Simulation summary

Task: estimate the PET-OMat-S (machine-learned potential) result for VTa4C5 (R-3m, rhombohedral) (biaxially strained by +2% in the (0001) plane).
Answer: volume 11 Å³/atom

Q: What does r2SCAN+rVV10 give for 3R-MoS2 (R3m) (+1.6% uniaxial strain along [11-20])?
A: The volume is 18 Å³/atom.
Experimentally, unstrained MoS2 (R3m) has a volume of 17.61 Å³/atom (diffraction).

Q: What does PET-OMat-S (machine-learned potential) give for Cd4Ga2O7 (P63/mmc)?
A: The volume is 14 Å³/atom.

Task: estimate the DFT-PBEsol result for ordered Ga0.4Al0.6Sb (Imm2, orthorhombic) (biaxially strained by -0.75% in the (100) plane).
Answer: volume 29 Å³/atom

Task: estimate the PBE+U result for CoFeCs2F6 (P-3m1, trigonal).
Answer: volume 19 Å³/atom

Task: estimate the DFT-PBEsol result for TlGaSeTe (Fmmm).
Answer: volume 28 Å³/atom

Task: estimate the DFT-PBE result for Rh.
Answer: volume 14 Å³/atom
In experiments on it, the volume is 13.75 Å³/atom (diffraction).

Task: estimate the PET-OMat-S (machine-learned potential) result for Zn3Hg3TeS2Se3 (P31m, trigonal).
Answer: volume 27 Å³/atom

Q: What does MACE-MPA-0 (machine-learned potential) give for RuFeZn2 (P4/mmm) (at 6 GPa)?
A: The volume is 13 Å³/atom.

Q: What does SevenNet-0+D3(BJ) (machine-learned potential) give for Al4As3Sb (Cm) (+1.5% biaxial strain in the (010) plane)?
A: The volume is 25 Å³/atom.

Q: What does CHGNet 0.3.0 (machine-learned potential) give for NiCoSi4 (P4/mmm, tetragonal) (6 GPa)?
A: The volume is 13 Å³/atom.

Q: What does SCAN give for Cd3Al (P4/mmm)?
A: The volume is 20 Å³/atom.

Q: What does DFT-PBE give for V2MoNbS8 (Pmmm, orthorhombic)?
A: The volume is 19 Å³/atom.

Q: What does revPBE give for NaCl-type VH?
A: The volume is 8 Å³/atom.

Q: What does SevenNet-l3i5 (machine-learned potential) give for Zn2NdSi2 (I4/mmm, tetragonal)?
A: The volume is 18 Å³/atom.

Task: estimate the PET-OMat-S (machine-learned potential) result for Ge2SeTe (Cm) (Cm order with 39% unlike pairs).
Answer: volume 26 Å³/atom